KNaTa₂O₆ [#123] by PW91 -> calculated smallest direct gap 2.467 eV
Sr₃Zr₂HfO₉ [#123] by r²SCAN -> calculated smallest direct gap 4.276 eV
AlN [F-43m], -1% biaxial strain in the (111) plane by HSE -> calculated smallest direct gap 5.852 eV [measured: AlN (F-43m): smallest direct gap 5.93 eV (film, spectroscopic ellipsometry)]
rhombohedral NaNbO₃ [#161] by GGA-PBE -> calculated smallest direct gap 2.865 eV [measured: NaNbO3 (Pbcm): smallest direct gap 4.45 eV (295 K, spectroscopic ellipsometry)]
ordered PbSe₀.₈Te₀.₂ [#12], external pressure of 0.5 GPa by r²SCAN -> calculated smallest direct gap 0.737 eV
Ga₄Al₂P₅As [#25], under uniaxial strain of -1.5% in the [010] direction, other dimensions fixed by PBE0@PBE -> calculated smallest direct gap 2.767 eV
In₂AlGaO₆ [#146], biaxially strained by +2.4% in the (0001) plane, cell otherwise fixed by HSE06@PBE -> calculated smallest direct gap 3.183 eV
B20 OsSi by GGA-PBEsol -> calculated smallest direct gap 0.547 eV [measured: band gap 0.34 eV (direct)]
ordered Sn₀.₅Ge₀.₅S₂ [#82], under uniaxial strain of +2.4% in the [100] direction by GGA-PBEsol -> calculated smallest direct gap 2.027 eV
In₂ScGaO₆ [#187], constrained to the In₂ScAlO₆ lattice by r²SCAN -> calculated smallest direct gap 2.835 eV
CuAu-ordered Ga₀.₅Al₀.₅N, biaxially strained by -1.5% in the (110) plane, cell otherwise fixed by HSE06@PBE -> calculated smallest direct gap 4.188 eV
ordered Ta₁.₅Nb₀.₅O₅ [#6], biaxially strained by +1.6% in the (001) plane, cell otherwise fixed by r²SCAN -> calculated smallest direct gap 3.248 eV
CdPO₃ [#146] by mBJ -> calculated smallest direct gap 3.100 eV
rhombohedral ScF₃ [#167], constrained to the InF₃ lattice by GLLB-SC -> calculated smallest direct gap 11.41 eV
Be₃ZnO₄ [#38], +1.2% shear, axes [001] and [010] by GGA-PBEsol -> calculated smallest direct gap 3.568 eV
BiInO₃ [#148] by GGA-PBEsol -> calculated smallest direct gap 1.572 eV